First-principles data

Hg1 O6 Pb2 Zn1 in R3 | DFT-r2SCAN | lowest optical phonon frequency at Γ (imaginary shown as negative) 53.72 cm⁻¹
Cl6 Cu1 Na2 Rh1 in R3 | DFT-HSE06 | calculated Eg 2.85 eV
Cd2 Rb2 Sn1 Te4 in C2/m | DFT-PBEsol | low-frequency dielectric constant 23.4
Ag1 Ca2 Ga1 Te4 in I4̄2m | DFT-r2SCAN | calculated minimum vertical band gap 1.720 eV
SrAg5 in P6/mmm, +1.5% biaxial strain in the (11-20) plane | DFT-r2SCAN | out-of-plane strain ε⊥ for the (112̄0) orientation -1.656 %
C5 Mo2 Si2 Ti1 in R3m, (0001)-plane biaxial strain: +1% | DFT-HSE06 | calculated Eg 0.00 eV
Ag1 Au1 Ca1 Cd1 Mg1 in C222₁ | r²SCAN+SOC | DOS within ~0.2 eV of EF 0.456 states/eV per atom
Ca2ThS4 in Cmmm | SevenNet-0 (machine-learned potential) | bulk elastic modulus 39 GPa
ZnSbAs in P3m1 | DFT-r2SCAN (remark: without LO-TO splitting) | top zone-centre optical mode 153 cm⁻¹
Se3 Te1 Zr2 in P3m1 | HSEsol | calculated Eg 0.00 eV
Ni1 O1 Zr3 in Cmcm, +1.5% equibiaxial strain in (010), other strain components zero | DFT-PBEsol (remark: without LO-TO splitting) | top zone-centre optical mode 413 cm⁻¹
Ca2 Ga4 Sr1 in Immm, (001)-plane biaxial strain: +3.6% | HSEsol | lowest optical phonon frequency at Γ (imaginary shown as negative) 61.58 cm⁻¹
Mg1 O2 Sr1 in P4/mmm | WC | calculated minimum vertical band gap 1.972 eV
Ca3 O1 Si1 in Imma | DFT-HSE06 | unit-cell parameter a 6.645 Å | b 9.400 Å | lattice constant c 6.667 Å | density 2.621 g/cm³ | average nearest-neighbor distance 2.508 Å | average distance between Si and its 12 nearest neighbours 3.329 Å; vs experiment: a = 6.67, b = 9.43, c = 6.67 Å (powder X-ray diffraction, on the paper's own axes)
monoclinic barium carbonate | DFT-PBEsol | Debye temperature from elastic wave velocities 302.0 K
Co2 Fe3 in C2/m, (001)-plane biaxial strain: -2.4% | MEAM (force field) | ΔE vs. the undeformed cell 17.94 meV atom⁻¹ | average of the two in-plane principal stresses (tension taken as positive) -10.86 GPa
In3 Pd2 in P3̄m1, (0001)-plane biaxial strain: -0.8% | PET-OMat-S (machine-learned potential) | lowest optical phonon frequency at Γ (imaginary shown as negative) 78.45 cm⁻¹
Al1 Ba1 Ga1 S4 in P4/nbm | DFT-r2SCAN | low-frequency dielectric constant 8.0
P2 Ti1 Y1 in R3̄m | DFT-r2SCAN | ρph(300 K) in the ab plane 33.35 uOhm cm | c-axis resistivity due to electron-phonon scattering at room temperature 26.49 uOhm cm | λ 0.406 | electronic MFP λe (T = 300 K) 4.764 nm
LaZrAs in P4/nmm | HSEsol | DOS within ~0.2 eV of EF 0.658 states/eV per atom
B2 O4 S1 Se1 Y2 in Cm | r²SCAN+D3(BJ) (remark: doubtful: it includes the strain energy of another functional's geometry) | ΔHf -2.76 eV/atom
RuIr in P4/nmm | DFT-PBEsol | ρph(300 K) in the ab plane 6.835 uOhm cm | c-axis resistivity due to electron-phonon scattering at room temperature 8.316 uOhm cm | λ 0.534 | electronic MFP λe (T = 300 K) 6.481 nm
C1 Ge6 Sn1 in P3m1, +2.25% axial strain in the [0001] direction | DFT-PBEsol | DOS within ~0.2 eV of EF 0.279 states/eV per atom | ΔE vs. the undeformed cell 4.979 meV atom⁻¹ | uniaxial stress (tension positive) 3.170 GPa
Al2 In2 N3 Sb1 in Pm, (100)-plane biaxial strain: +1.5% | PET-OMat-S (machine-learned potential) | ΔE vs. the undeformed cell 4.293 meV atom⁻¹ | average of the two in-plane principal stresses (tension taken as positive) 2.711 GPa